formula, space group, system, functional, remark, volume [Å3/atom], experiment
NaF, P63/mmc, -, PBEsol, -, 15.0, "NaF (Fm-3m): volume = 12.44 Å³/atom (303 K, diffraction)"
Se, P3121, -, PET-OMat-S+D3(BJ) (machine-learned potential), -, 25.3, volume = 27.26 Å³/atom (diffraction)
PtNiAl2, Pmn21, -4.5% axial strain in the [010] direction, PET-MAD-S 1.6 (machine-learned potential), -, 13.4, -
niobium phosphide, I41md, -, PBE, -, 16.0, -
SnGeSSe3, Pm, biaxially strained by +0.8% in the (001) plane, PBE+D3(BJ), -, 23.1, -
antifluorite Rb2Se, Fm-3m, at 4 GPa, PBEsol, -, 35.2, Rb2Se (Fm-3m) at ambient pressure: volume = 42.97 Å³/atom (diffraction)
Ca6As3Br2Cl, P31m, -, PBEsol, -, 30.3, -
LuGe2, Cmmm, -, r2SCAN, -, 20.0, -
FeRu, P4/mmm, -0.5% uniaxial strain along [100], PBE, doubtful, 12.1, -
fergusonite LaNbO4, C2/c, -, CHGNet 0.3.0 (machine-learned potential), -, 14.4, volume = 13.85 Å³/atom (diffraction)
TiTa2Al9, Fmmm, -, r2SCAN, -, 15.6, -
SnGeSi2O8, C2, biaxially strained by -2.4% in the (100) plane, MACE-MPA-0 (machine-learned potential), -, 16.1, -
PtCu, Pm-3m, -, LDA, -, 12.8, -
alpha-tellurium dioxide, P41212, -, PBE, -, 15.7, volume = 14.70 Å³/atom (diffraction)
wurtzite gallium arsenide, -, at a pressure of 0.5 GPa, SevenNet-l3i5 (machine-learned potential), -, 23.6, GaAs (F-43m) at ambient pressure: volume = 22.59 Å³/atom (diffraction)
NaTlZn2F6, Pmm2, at a pressure of 2.5 GPa, PBE, -, 13.7, -
HfZr2N3, P-3m1, +0.5% axial strain in the [11-20] direction, r2SCAN, -, 11.9, -
TaNbN2, Pmm2, biaxially strained by +1% in the (001) plane, PBEsol, -, 10.8, -
NbTi2VSi4, Pmm2, -, PBEsol, -, 14.2, -
CaMnSi, P4/nmm, -, MACE-MPA-0 (machine-learned potential), -, 20.0, volume = 20.82 Å³/atom (diffraction)
In6Te2Se3S, Cm, -4.5% biaxial strain in the (010) plane, MACE-MPA-0+D3(BJ) (machine-learned potential), -, 29.6, -
Ir2Si, P63/mmc, -, SevenNet-0 (machine-learned potential), -, 13.9, -
BiSbSTe2, R3m, -, PBEsol, -, 28.4, -
Pb2SSe, Pmm2, -, PET-MAD-S 1.6 (machine-learned potential), -, 28.3, -